DFT results

- Al$_{10}$NbW (space group P312), Ta$_{Nb}$, 1 out of 4: r2SCAN (remark: doubtful) DOS near E$_F$ (about ±0.4 eV) 0.263 states/eV per atom
- MoP4 (space group C2/c), (001) surface, 8.1 Å film: PBEsol DOS near E$_F$ (about ±0.2 eV) 0.371 states/eV per atom
- rocksalt PbTe, Sb$_{Pb}$, with 12.5% antimony: PBE (remark: doubtful: the moment doesn't fit the electron count, so bands are partly filled on this k-mesh) total spin magnetic moment of the cell 0.704 Bohr magnetons, maximum atom-resolved spin moment 0.139 Bohr magnetons
- Mg$_2$Ni$_3$P (space group R$\bar{3}$m): PBE cell parameter a 4.989 Å, c 10.85 Å [experiment: a = 4.971, c = 10.961 Å (X-ray diffraction)]